Within B3LYP, ZnWO4 in P2/c is found to have an electronic permittivity of 4.46. In experiments on Tm2S3 (cubic), the band gap is 2.43 eV. Within DD-r²SCANH, Tm2S3 in Ia-3 (on the r2SCAN structure) (remark: 4f levels left out) is found to have a calculated band gap of 3.72 eV. In experiments on InP (F-43m), the refractive index is 3.549 (at 619.9 nm, spectroscopic ellipsometry). zinc-blende InP in F-43m (on the r2SCAN+rVV10 structure) was studied in r²SCAN+rVV10 with independent particles and G0W0's gap (remark: at long wavelengths), where its refractive index equals 3.01 and its birefringence equals 0.000. As measured, HgF2 (Fm-3m) has a volume of 14.17 Å³/atom (diffraction). fluorite-type HgF2 was studied in r²SCAN, where its volume equals 14.2 Å³/atom. L12 Rh3Ta was studied in OFR2, where its magnetic moment equals 0.00 μB/atom. When PtAs2 (Pa-3) is measured, the formation enthalpy is -176 kJ/mol (give or take 0.051, at 298 K, from decomposition pressures by torsion effusion). pyrite-type PtAs2 was studied in GGA-PBE, where its formation energy equals -0.51 eV/atom. Experiment gives KBH4 (Fm-3m) a formation enthalpy of -54.2 kcal/mol (298 K). KBH4 in P4_2/nmc was studied in revPBE, where its formation energy equals -0.36 eV/atom. Within AM05, jadarite (LiNaHSiB3O8) is found to have an isotropic shear modulus of 34.8 GPa, an isotropic Young's modulus of 85.1 GPa, an isotropic Poisson's ratio of 0.222, an elastic constant C11 of 112 GPa, an elastic constant C12 of 22.2 GPa and an elastic constant C13 of 8.2 GPa. diaspore (AlO2H) was studied in vdW-DF2, where its calculated least direct gap equals 5.07 eV. In the lab, TiC (Fm-3m) shows a = 4.325 Å (fcc rocksalt, ceramic, X-ray diffraction). Within AM05, B1 TiC is found to have a lattice constant a of 4.288 Å. Experiment gives VN (cubic, Fm-3m) a C44 of 132 GPa (epitaxial single-crystal film on MgO(001), 2.6 um thick, SAW velocity directional variation). rock-salt VN in Fm-3m was studied in HSEsol, where its elastic constant C33 equals 700 GPa, its elastic constant C44 equals 149 GPa and its elastic constant C66 equals 149 GPa. Within rev-vdW-DF2, Au2Hf in I4/mmm is found to have a volume of 18.3 Å³/atom.